TaPo2Te3 (space group Cmcm) by vdW-DF-cx -> density ρ 8.84 g/cc, density of states at the Fermi level 0.54 per eV per atom
(10-10) Al9Co2Ba surface (space group P6/mmm), treated as non-magnetic by r2SCAN meta-GGA -> surface energy per unit area 1.38 J/m2
(100) Co7Mn surface (space group Im-3m) by r2SCAN meta-GGA -> surface energy per unit area 2.61 J/m2
Cu2Y16P8S7 (space group P-3m1) by r2SCAN meta-GGA -> density ρ 4.66 g/cc, ΔE vs. competing phases 15 meV/atom, E_coh 5.62 eV per atom, density of states at the Fermi level 0.32 per eV per atom
Al4GaMg (space group Cmcm) by r2SCAN, for the best-conducting or the mean polarisation -> lowest plasmon excitation energy (polarization-averaged or polarized along the best-conducting direction) 14.77 eV
IrRuY2NaH12 (space group R3m) by r2SCAN meta-GGA -> mean atomic volume 9.8 Å^3/atom
Li5Ag2CuMg4Ge4Te16 (space group P2) by r2SCAN meta-GGA -> density ρ 4.55 g/cc, ΔE vs. competing phases 12 meV/atom, E_coh 2.96 eV per atom
TiO (space group P63/mmc) by r2SCAN+U -> density ρ 5.31 g/cc, ΔE vs. competing phases 101 meV/atom [measured: TiO (phase not stated): density 4.888 g/cm³ (298 K)]
Sr3In4Ga2As6 (space group P2/m) by r2SCAN meta-GGA -> bulk modulus 50 GPa
TiNb3Zn (space group P4mm) by r2SCAN meta-GGA -> magnetization M 0.00 μB per atom
CaBa3Te2S3 (space group P63/m) by r2SCAN+rVV10 -> E_f -2.06 eV per atom
Fe7Ge3S13 (space group Cc) by r2SCAN meta-GGA -> calculated bandgap energy 0.37 eV
Nb2Sr2O7 (space group Ima2) by DD-r2SCANH with spin-orbit coupling -> calculated bandgap energy 4.93 eV [measured: Nb2Sr2O7 (layered perovskite, Cmc21): band gap 4.0 eV]
Al4CuLu (space group I4/mmm) by r2SCAN meta-GGA -> calculated bandgap energy 0.00 eV
NiGeTe (space group P213) by r2SCAN meta-GGA -> bulk modulus 98 GPa
(111) Al3Ag surface (space group Pm-3m) by r2SCAN meta-GGA -> surface energy per unit area 0.69 J/m2
Tc4Mo3Ta (space group Im-3m) by DFT (PBEsol) -> bulk modulus 297 GPa
Pt3H2 (space group R-3c) by r2SCAN meta-GGA -> mean atomic volume 10.8 Å^3/atom
Ta2Hf2N3 (space group I4/mmm) by DFT (PBEsol) -> mean atomic volume 12.2 Å^3/atom
ZnAl2SnP4 (space group I-42m) by r2SCAN meta-GGA -> mean atomic volume 21.5 Å^3/atom
omega-WB2 by r2SCAN meta-GGA -> bulk modulus 337 GPa [measured: bulk modulus 349 GPa (powder, ultrasonic)]
Sc4YN4 (space group I4/m) by DFT (PBEsol) -> density ρ 4.53 g/cc, ΔE vs. competing phases 43 meV/atom, density of states at the Fermi level 0.34 per eV per atom
Ag2Te17 (space group C2) by r2SCAN+rVV10 -> magnetization M 0.00 μB per atom
V2MnO6 (space group P42/mnm) by HSE06, on the structure from r2SCAN+U, of the electrons alone, at long wavelengths -> real part of the refractive index 2.904, double refraction 0.107